Calculated properties

We ran PBEsol on the (010) ordered Sn$_{0.25}$Si$_{0.25}$Ge$_{0.5}$ surface (space group Fmm2) (14.8 Å film, hydrogen-capped) and found that its calculated lowest direct bandgap is 0.380 eV.
When RbSn2AsBr2 (space group P-6m2) is calculated with PBE (remark: doubtful: the k-points may have missed a band edge, or a crossing of bands), the calculated HOMO-LUMO energy gap ΔE$_{HL}$ is 0.120 eV.
When the (110) V$_2$ZnAl surface (space group P4/mmm) (9.1 Å film) is calculated with PW91, the calculated VBM–CBM gap is 0.0 eV.
When substitutional In on the Si site (In$_\text{Si}$) (site 1 of 2) in 6R-CaSi$_2$ (1 in 16) is calculated with PET-OMat-S (machine-learned potential), the substitutional energy is 0.7 eV.
We ran r2SCAN on the (100) ordered Sc$_{0.6}$In$_{0.4}$N surface (space group C2/m) (18.4 Å film) and found that its valence band maximum below the vacuum level is 5.2 eV.
When diamond cubic Si (space group Fd-3m) is calculated with CHGNet 0.3.0 (machine-learned potential), the frequency of the highest optical mode at Γ in the computed cell is 398.3 cm-1.
When substitutional Pd on the Ag site (Pd$_\text{Ag}$) in AgAl$_3$ (space group Cmmm) (1 in 8) is calculated with r2SCAN, the unit cell dimension a is 5.610 angstrom, the unit-cell edge length b is 8.036 angstrom, the c-axis lattice parameter is 2.863 angstrom, the average distance from the dopant site to its 12 nearest neighbors is 2.797 angstrom and the ΔV/V (per-atom volumes) is -1.011 %.
We ran PBEsol on the (100) ordered TiGe$_{0.5}$Si$_{1.5}$ surface (space group C2) (4.2 Å film) and found that its surface energy σ is 1.7 J/m^2.
When ordered HgSe$_{0.4}$Te$_{0.6}$ (space group Imm2) is calculated with PBE, the compression modulus is 37 GPa.
When ordered Cd$_{0.6}$Hg$_{0.4}$Se$_{0.4}$Te$_{0.6}$ (space group R3m) is calculated with PET-OMat-S (machine-learned potential), the heat of formation is -0.4 eV atom⁻¹.
We ran LDA on CdSbS$_2$Cl (space group Pnma) and found that its mean atomic volume is 22 Å³ per atom. Measurements on it find a volume of 23.80 Å³/atom (293 K, diffraction).
When PbSn3O4 (space group Pmm2) is calculated with PBE+D3(BJ), the mean atomic volume is 18 Å³ per atom.
We ran PBE on substitutional Cr on the Fe site (Cr$_\text{Fe}$) in Fe$_2$Ni (space group I4/mmm) (under -2% of biaxial strain in the (001) plane, 25% Cr) (remark: doubtful) and found that its unit cell dimension a is 2.439 angstrom, its c-axis lattice parameter is 11.29 angstrom, its average distance from the dopant site to its 12 nearest neighbors is 2.519 angstrom and its ΔV/V (per-atom volumes) is -0.073 %.
When SiCO$_4$ (space group Cc) is calculated with PBE0@PBE, the calculated lowest direct bandgap is 9.277 eV.
We ran PBEsol on the (110) surface of zinc-blende ZnS (space group F-43m) (5.7 Å film) and found that its electron affinity χ is 3.7 eV. When the (110) surface of ZnS (F-43m) is measured, the electron affinity is 3.8 eV ((110) face, photoemission ionisation energy minus band gap).
When the (11$\bar{2}$0) AgCuAl$_3$ surface (space group P3m1) (4.3 Å film) is calculated with PBE (remark: doubtful), the D(E) averaged from about 0.2 eV below to about 0.2 eV above E$_F$ is 0.376 states/eV per atom.